First-principles data

thenardite-type cadmium orthosilicate
functional: r2SCAN+D4
lattice constant a: 5.993 Å
lattice constant b: 9.767 Å
lattice constant c: 11.856 Å
expt.: a = 6.011 Å (single crystal, single-crystal X-ray diffraction, on the paper's own axes)

Tl2O (thallium(I) oxide) [R-3m]
functional: LAK
lattice constant a: 3.663 Å
lattice constant c: 41.080 Å
expt.: a = 3.516, c = 37.84 Å (anti-CdI2 polytype, rhombohedral)

δ-AuSn [P6_3/mmc]
functional: vdW-DF2
formation energy: -0.16 eV per atom
expt.: formation enthalpy = -30.5 kJ/mol, or -0.158 eV/atom (hexagonal, 298 K)

manganese aluminate spinel [Fd-3m]
functional: r²SCAN
cohesive energy: 6.04 eV per atom

CsCl-type cesium bromide [Pm-3m]
functional: r2SCANh
electronic permittivity: 2.82
expt.: electronic permittivity = 2.78 (CsCl structure, 290 K)

rock-salt europium sulfide
functional: PBEsol
magnetic moment: 3.46 μB per atom
expt.: saturation moment per atom = 3.44 μB (rock-salt)

B2 MgAg [Pm-3m]
functional: LDA
formation energy: -0.27 eV per atom
expt.: formation enthalpy = -36.9 kJ/mol, or -0.191 eV per atom (at 273 K, by solution calorimetry)

1:2 ordered perovskite barium magnesium tantalate
functional: r2SCAN0
electronic permittivity: 3.90

K2FeGe3Se8 [P21]
functional: r²SCAN
spin moment of Fe: 3.33 μB

YCo3B2 [P6/mmm]
functional: rVV10
formation energy: -0.45 eV per atom

kyawthuite (bismuth antimonate)
functional: r2SCAN, harmonic
highest phonon at Γ with LO-TO splitting: 774 cm⁻¹

rutile SnO2 [P42/mnm]
functional: r²SCAN
remark: of the electrons alone, at long wavelengths
refractive index: 2.03
birefringence: 0.0857
expt.: refractive index = 2 (rutile, approximate), size of the birefringence = 0.097 (cassiterite (rutile), at 589 nm)

CrP4 (chromium tetraphosphide) [C2/c]
functional: r2SCAN+rVV10
remark: in its own antiferromagnetic order
magnetic moment: 0.00 μB per atom

CdSb (cadmium antimonide) [Pbca], geometry from r2SCAN plus rVV10 nonlocal correlation
functional: r²SCAN
remark: of the electrons alone, at long wavelengths
refractive index: 4.51
birefringence: 0.216
expt.: refractive index = 4.57 (at 3000 nm, middle principal value, quoted from Zavetova)

cubic scandium oxide
functional: PBEsol
lattice constant a: 9.787 Å
expt.: a = 9.845 Å (cubic)

CaTaO2N [Pmc21]
functional: rVV10
lattice constant a: 7.872 Å
lattice constant b: 5.600 Å
lattice constant c: 5.726 Å